tetragonal PtMgBaGe2(1 0 0) surface (I-4m2, no. 119), slab thickness = 6.6 Å by LDA → average DOS within approximately ±0.2 eV of the Fermi level 0.598 states/eV per atom
monoclinic Ga2Zn7Sc3(1 0 0) surface (C2/m, no. 12), slab thickness = 12.7 Å by r²SCAN → average DOS within approximately ±0.2 eV of the Fermi level 0.630 states/eV per atom
hexagonal SnAuU (P6_3/mmc, no. 194) by BEEF-vdW → average DOS within approximately ±0.2 eV of the Fermi level 1.051 states/eV per atom, spin polarization ratio near the Fermi energy 38.02 %, maximum local spin moment 2.869 μB; vs measured: SnAuU (alloy, P63/mmc): ordered moment 1.1 μB (for U, neutron powder diffraction)
AgSbSe3 (C2/m), (100) surface, 13.6 Å film by PBEsol → average DOS within approximately ±0.2 eV of the Fermi level 0.557 states/eV per atom
monoclinic Sn2In2Mg5(0 0 1) surface (C2/m, no. 12), slab thickness = 12.4 Å by HSE06 → average DOS within approximately ±0.2 eV of the Fermi level 0.336 states/eV per atom
monoclinic LaN2(0 1 0) surface (C2/c, no. 15), slab thickness = 8.2 Å by optPBE-vdW → average DOS within approximately ±0.2 eV of the Fermi level 0.616 states/eV per atom
hexagonal Bi2ZnLa6(10-10) surface (P-62m, no. 189), slab thickness = 22.4 Å by r2SCAN+D3(BJ) → average DOS within approximately ±0.2 eV of the Fermi level 1.427 states/eV per atom
orthorhombic CoZr3Ge2(1 0 0) surface (Pnma, no. 62), slab thickness = 10.6 Å by r²SCAN → average DOS within approximately ±0.2 eV of the Fermi level 0.663 states/eV per atom
tetragonal Ru5TaTi4(1 1 0) surface (P4/mmm, no. 123), slab thickness = 8.7 Å by HSE06 → average DOS within approximately ±0.2 eV of the Fermi level 0.514 states/eV per atom
tetragonal CrMo4(1 1 0) surface (I4/m, no. 87), slab thickness = 14.6 Å by r²SCAN → average DOS within approximately ±0.2 eV of the Fermi level 0.735 states/eV per atom
hexagonal Al3AgTa2(10-10) surface (P6_3/mmc, no. 194), slab thickness = 4.5 Å by r²SCAN → average DOS within approximately ±0.2 eV of the Fermi level 0.879 states/eV per atom
In2Al (C2/c), (001) surface, 8.9 Å film by PBEsol (remark: doubtful) → average DOS within approximately ±0.2 eV of the Fermi level 0.433 states/eV per atom